| compound | symmetry | system | method | remark | result | expt. |
|---|---|---|---|---|---|---|
| MgZnO$_2$ | #99 | -0.75% uniaxial strain parallel to [001] | DFT-PBEsol | - | calculated E$_g$^dir 2.915 eV | MgZnO2 (alloy, P63mc): band gap 4.5 eV (film) |
| NaLi$_2$Bi$_3$S$_6$ | #12 | biaxially strained by +1.5% in the (010) plane | PBE+D4 | - | E$_{strained}$ − E$_{unstrained}$ 2.731 meV per atom; average of the two in-plane principal stresses (tension taken as positive) 1.288 GPa | - |
| Cu2CdSnO4 | P-3m1 | +1.6% biaxial strain in the (11-20) plane, other dimensions held | DFT (LDA) | doubtful: the average over energy may be far from the value at the Fermi level itself, and can even change the other way | density of states within about 0.2 eV of the Fermi energy 0.562 states/eV per atom | - |
| AgAuCrO$_4$ | #62 | - | PBE+U | - | cell volume per atom 17.0 Å3/atom | - |
| Ta$_3$TiB$_4$ | #221 | lattice fixed to that of Ta$_3$TiC$_4$ | PBE+rVV10L | - | density of states within about 0.2 eV of the Fermi energy 0.215 states/eV per atom | - |
| SbNb$_2$BiO$_{10}$ | #6 | - | PET-OMAD-S (machine-learned potential) | without LO-TO splitting | ω$_{max}$(Γ) 833 cm-1 | - |
| MgAg$_4$Cd$_2$Sn | #166 | -1.5% uniaxial strain parallel to [0001] | DFT-PBE | - | average Poisson strain 0.416 % | - |
| Ta3Mo3N4 | P4mm | -0.5% uniaxial strain along [110] | DFT-PBE | - | calculated band gap 0.00 eV | - |
| V$_2$HfSi | #225 | - | DFT-PBEsol | doubtful | ΔH$_f$ -0.18 eV atom⁻¹ | - |
| indium monosulfide | #58 | biaxially strained by +2.4% in the (100) plane | DFT-PBE | without LO-TO splitting | ω$_{max}$(Γ) 308 cm-1 | unstrained InS (Pnnm): highest zone-centre phonon 317.6 cm⁻¹ (single crystal, 300 K, Raman scattering) |
| Mg$_7$ZnO$_8$ | #10 | under 3 GPa pressure | DFT-PBE | - | electron effective mass m* 0.35 m_e | - |
| Mn$_5$FeSn$_2$ | #38 | - | DFT-r2SCAN | - | ΔH$_f$ -0.03 eV atom⁻¹ | - |
| Na$_5$AgF$_6$ | #10 | +1.6% uniaxial strain parallel to [100] | PBE+D3 | - | calculated band gap 2.47 eV | - |
| CsLuTi2O6 | Amm2 | at 3 GPa | DFT-HSE06 | - | calculated band gap 3.83 eV | - |
| Al$_8$C$_3$Si$_3$ | #8 | biaxially strained by +1% in the (001) plane | DFT-PBE | - | longest C bond length in the first coordination shell 2.176 Å; lattice strain perpendicular to the (001) planes -0.621 % | - |
| carbon | #227 | - | DFT-HSE06 | - | calculated E$_g$^dir 7.107 eV | smallest direct gap 7.12 eV (diamond, single crystal, 133 K, reflectance) |
| Ga$_3$AlN$_4$ | #6 | +2.4% uniaxial strain parallel to [010] | DFT (LDA) | - | directionally averaged hole effective mass (harmonic mean) 0.601 m_e | - |
| Pb2ZrTiO6 | Fm-3m | - | WC | - | directionally averaged hole effective mass (harmonic mean) 0.442 m_e | - |
| Ti$_6$AlSiC$_4$ | #187 | biaxially strained by +1% in the (0001) plane | DFT-PBEsol | doubtful: the average over energy may be far from the value at the Fermi level itself, and can even change the other way | density of states within about 0.4 eV of the Fermi energy 0.311 states/eV per atom | - |
| PbAl2SnO6 | P-3m1 | - | PBE+D3(BJ) | - | cell volume per atom 12.2 Å3/atom | - |
| CsCl-type CuZr | - | uniaxial strain ∥ [110]: +1%, transverse dimensions constant | PBE+rVV10L | - | density of states within about 0.2 eV of the Fermi energy 1.373 states/eV per atom; mean Fermi speed 2.942 10⁵ m/s | - |
| CuHP$_2$O$_6$ | #155 | - | PBE+D3(BJ) | doubtful | density of states within about 0.2 eV of the Fermi energy 0.112 states/eV per atom | - |
| KLaHfO$_4$ | #129 | - | MACE-MPA-0 (machine-learned potential) | - | frequency of the lowest Γ-point optical mode (negative values denote imaginary frequencies) 37.68 cm-1 | - |
| CaIn | #221 | - | DFT-PBE | - | density of states within about 0.2 eV of the Fermi energy 0.499 states/eV per atom; mean Fermi speed 8.758 10⁵ m/s | - |
| CdHgZnS$_3$ | #156 | biaxially strained by +1% in the (0001) plane | PBE+D3(BJ) | - | E$_{strained}$ − E$_{unstrained}$ 1.344 meV per atom; average of the two in-plane principal stresses (tension taken as positive) 0.970 GPa | - |
| BaCdPF | #129 | +4.5% (001) biaxial strain, out-of-plane dimension fixed | DFT-PBE | - | E$_{strained}$ − E$_{unstrained}$ 30.39 meV per atom; average of the two in-plane principal stresses (tension taken as positive) 4.355 GPa | - |
| rock-salt YP | Fm-3m | - | DFT (LDA) | - | ΔH$_f$ -1.73 eV atom⁻¹ | formation enthalpy -73.7 kcal/mol (NaCl type) |
| Fe$_4$As$_2$O$_9$ | #14 | - | PBE+U | - | maximum local spin moment 4.290 μB | - |
| Ge$_3$Si$_7$ | #44 | biaxially strained by -1.5% in the (001) plane | Tersoff (force field) | - | E$_{strained}$ − E$_{unstrained}$ 4.371 meV per atom; average of the two in-plane principal stresses (tension taken as positive) -2.272 GPa | - |
| TaNbMo$_2$S$_8$ | #44 | biaxially strained by +1% in the (010) plane | PBE+D3(BJ) | - | E$_{strained}$ − E$_{unstrained}$ 2.635 meV per atom; average of the two in-plane principal stresses (tension taken as positive) 2.562 GPa | - |
| L12 MgAg3 | Pm-3m | - | DFT-PBEsol | - | bulk modulus 96 GPa | - |
| W$_2$MoCrC$_4$ | #25 | Pmm2-ordered, unlike-pair fraction 67% | DFT-r2SCAN | - | cell volume per atom 10.0 Å3/atom | - |